DFT results

Mn4InAl3 (P4/mmm); r2SCAN; mean atomic volume: 15.0 A^3/atom
NaAg2F4 (I4/mmm); r2SCAN; mean atomic volume: 14.2 A^3/atom
Sc2W3Os (R-3m); r2SCAN; mean atomic volume: 17.9 A^3/atom
iron(III) chloride (FeCl3) (Cm); r2SCAN; mean atomic volume: 25.7 A^3/atom; vs measured: FeCl3 (R-3): volume 23.04 Å³/atom (diffraction)
ScPdGe (P-62m); r2SCAN; mean atomic volume: 17.1 A^3/atom
fluorite cadmium(II) fluoride (Fm-3m); HSE06; mean atomic volume: 13.2 A^3/atom; vs measured: volume 13.03 Å³/atom (diffraction)
UReB3 (P63/mmc); PBE; mean atomic volume: 11.4 A^3/atom; vs measured: volume 11.40 Å³/atom (diffraction)
BaAu2Zn3 (Cmcm); r2SCAN; mean atomic volume: 20.8 A^3/atom
VOF (Pmn21); PBE; mean atomic volume: 11.2 A^3/atom
Hf2Os5B2 (P4/mmm); r2SCAN; mean atomic volume: 14.0 A^3/atom
LuRe2B2C (I4/mmm); r2SCAN; mean atomic volume: 12.6 A^3/atom
LuOBr (P4/nmm); rev-vdW-DF2; mean atomic volume: 19.7 A^3/atom; vs measured: volume 19.73 Å³/atom (293 K, diffraction)
Ge2VO6 (P4_2/mnm); PBE; mean atomic volume: 9.8 A^3/atom
RbIn4 (I4/mmm); r2SCAN; mean atomic volume: 31.0 A^3/atom
Cs2MnAuF8 (C2/m); r²SCAN+U+rVV10; mean atomic volume: 18.1 A^3/atom
Na2AuSb (Cmcm); r²SCAN+rVV10; mean atomic volume: 25.1 A^3/atom; vs measured: volume 25.62 Å³/atom (diffraction)